Computed values

Q: What does r2SCAN give for BiB₂O₄F (space group P3₂)?
A: The square root of the per-axis mean-square displacement (MSD) of Bi at 0 K is 0.030 Å, the square root of the per-axis mean-square displacement (MSD) of B at 0 K is 0.050 Å, the square root of the per-axis mean-square displacement (MSD) of O at 0 K is 0.054 Å and the square root of the per-axis mean-square displacement (MSD) of F at 0 K is 0.066 Å.

Q: What does r²SCAN+SOC give for p-type transport in NaYMgWO₆ (space group P2₁) (remark: The holes are so heavy that they may hop rather than move in bands, which the calculation assumes)?
A: The thermoelectric power (TEP) at 600 K with doping of 1e+18 per cubic centimetre is 837 μV/K, the thermoelectric power (TEP) at 600 K with doping of 1e+19 per cubic centimetre is 639 μV/K, the thermoelectric power (TEP) at 600 K with doping of 1e+20 per cubic centimetre is 440 μV/K and the thermoelectric power (TEP) at 600 K with doping of 1e+21 per cubic centimetre is 243 μV/K.

Task: estimate the r2SCAN result for the barium strontium titanium oxide Ba₇SrTi₈O₂₄ (space group I4mm).
Answer: largest purely electronic Pockels coefficient r_el 2.07 pm/V

Q: What does r²SCAN+SOC give for BeCdGe₂As₄ (space group I-4) (remark: The undoped crystal's own electrons and holes change the coefficient by 10 μV/K or more up to 10¹⁸ per cm³ at 600 K and up to 10¹⁹ at 900 K, and the second set's often at heavier doping and lower temperature too. Those values hang on the gap, and on giving electrons and holes the same relaxation time. r2SCAN usually makes a gap too narrow. HSE06 gives these bands a gap of 0.91 eV)?
A: The intrinsic carrier concentration at room temperature is 1.3e+14 cm^-3, the intrinsic carrier concentration at 600 K is 1e+17 cm^-3 and the intrinsic carrier concentration at 900 K is 1.4e+18 cm^-3.

Task: estimate the HSE06+SOC result for n-type carriers in wurtz-kesterite Li₂ZnSnS₄.
Answer: peak thermoelectric power factor per relaxation time at room temperature 7.4 ×10¹⁰ W/(m K² s), peak thermoelectric power factor per relaxation time at 600 K 18 ×10¹⁰ W/(m K² s) and peak thermoelectric power factor per relaxation time at 900 K 26 ×10¹⁰ W/(m K² s)

In the lab, Mg2Si (CaF2 type, Fm-3m) shows a linear thermal expansion coefficient of 14.8 10⁻⁶/K. In the lab, Mg2Si (Fm-3m) shows a linear thermal expansion coefficient of 11.5 10⁻⁶/K (300 K).
Q: What does r2SCAN give for anticotunnite Mg₂Si?
A: The linear thermal expansion coefficient α_a at room temperature is 24.0 ppm/K, the thermal expansion coefficient along the b axis at room temperature is 16.8 ppm/K and the coefficient of thermal expansion (CTE) in the c direction at room temperature is 15.1 ppm/K.

Task: estimate the r2SCAN result for the strontium palladium boride Sr₃Pd₇B₂ (space group R-3m).
Answer: intrinsic resistivity at 300 K 22.0 micro-ohm cm

Q: What does r²SCAN+SOC give for p-type transport in barium copper sulfide BaCu₄S₃ (space group Cmcm) (remark: The undoped crystal's own electrons and holes change the coefficient by 10 μV/K or more up to 10¹⁸ per cm³ at 300 K, up to 10¹⁹ at 600 K and up to 10²⁰ at 900 K, and the second set's often at heavier doping and lower temperature too. Those values, of which some even have their sign reversed, hang on the gap, and on giving electrons and holes the same relaxation time. r2SCAN usually makes a gap too narrow. HSE06 gives these bands a gap of 0.88 eV)?
A: The thermoelectric power (TEP) at 900 K with doping of 1e+18 per cubic centimetre is -20 μV/K, the thermoelectric power (TEP) at 900 K with doping of 1e+19 per cubic centimetre is 44 μV/K, the thermoelectric power (TEP) at 900 K with doping of 1e+20 per cubic centimetre is 203 μV/K and the thermoelectric power (TEP) at 900 K with doping of 1e+21 per cubic centimetre is 91 μV/K.

Task: estimate the r2SCAN result for the barium silver platinum oxide Ba₂AgPtO₆ (space group I4/m).
Answer: average on-site harmonic force constant for silver 147 N/m, average on-site harmonic force constant for barium 82 N/m, average on-site harmonic force constant for platinum 578 N/m and average on-site harmonic force constant for oxygen 126 N/m

Q: What does r2SCAN give for NiSeS (space group P2₁3) (T = 600 K)?
A: The median mean free path of heat-carrying phonons is 19 nm, the median heat-carrier speed is 3.0 km/s and the κ-weighted median phonon relaxation time is 5.4 ps.

Q: What does r2SCAN give for Ca2GeO4 (space group Pnma)?
A: The percent change in lattice parameter a per 1% change in volume is 0.46, the axial strain ε_b (%) at a volume strain of 1% is 0.32 and the axial strain ε_c (%) at a volume strain of 1% is 0.21.

Q: What does r²SCAN+SOC give for Ba3(PSe4)(PO4) (space group P-1)?
A: The ratio of electrical conductivity to relaxation time at 900 K without doping is 0.00011 ×10¹⁸ per Ω m s.